Formula; Symmetry; Functional; Remark; Formation energy [eV/atom]; measured
β-SeCl4; -; rVV10; -; -0.54; formation enthalpy -183.3 kJ/mol (298 K)
Ni2NbSn; Fm-3m; r2SCAN+rVV10, corrected for spin-orbit coupling; -; -0.22; -
tetragonal U3Si; -; MACE-MPA-0 (a learned potential that was trained on PBE), at its own relaxed structure and not DFT's; -; -0.23; formation enthalpy -100 kJ/mol (fluorine bomb calorimetry)
Na2Mg(CO3)2; R-3; rev-vdW-DF2; -; -2.00; -
kotoite (Mg3B2O6); -; r2SCAN+D3; -; -2.92; -
Na2Zn3Se4O12; No. 15; PBE; -; -1.20; -
alpha-As2Te3; C2/m; optB86b-vdW; -; -0.01; formation enthalpy -37.7 kJ/mol, or -0.0781 eV/atom (monoclinic, 298.15 K)
orthorhombic LiBH4; -; MS2; -; -0.41; formation enthalpy -44.6 kcal/mol (single crystal, 298 K)
B2 IrZr; -; OFR2; -; -0.83; -
weissbergite (TlSbS2); No. 2; MS2; -; -0.34; -
Ba2HgS5 (barium mercury sulfide); No. 62; HSEsol; -; -1.33; -
wadeite-type K2Si4O9; -; r2SCAN; -; -2.86; K2Si4O9 (P-1): formation enthalpy -4310 kJ/mol (298 K, thermochemical tables)
CrC6O6; No. 62; r2SCAN+D3; D3 may have made this false; -0.77; -
TbB2; P6/mmm; revPBE; -; -0.52; -
MnPd; Pm-3m; BEEF-vdW; -; -0.38; -
marcasite FeTe2; -; OFR2; -; -0.22; formation enthalpy -17.3 kcal/mol (ε, 298 K)